Computed values

[PW91] Zn2SSe (P3m1): volume = 22 Å³ per atom
[revPBE] MoN (P6_3/mmc), +2% isotropic strain within the (0001) plane: N(EF) = 0.436 states/eV per atom, E(ε) − E(0) = 17.04 meV per atom, ⟨σ∥⟩ (tension positive) = 12.34 GPa
[r2SCAN+D3(BJ)] TaNbMo2S8 (Pm), -2.4% uniaxial strain along [010]: lattice parameter a = 5.691 Å, cell length b = 3.180 Å, lattice parameter c = 12.24 Å, mass per unit volume = 5.485 g/cc, average nearest-neighbor distance = 2.414 Å, minimum distance from Ta to its nearest neighbors = 2.424 Å
[PBEsol+U] NaFeO2 (C2/m), +2% biaxial strain in the (001) plane: magnetic moment per atom = 0.0 μ_B/atom; vs measured: unstrained NaFeO2 (R-3m): saturation moment per atom 1.25 μB (in a saturating field, pulsed-field magnetization to 25 T)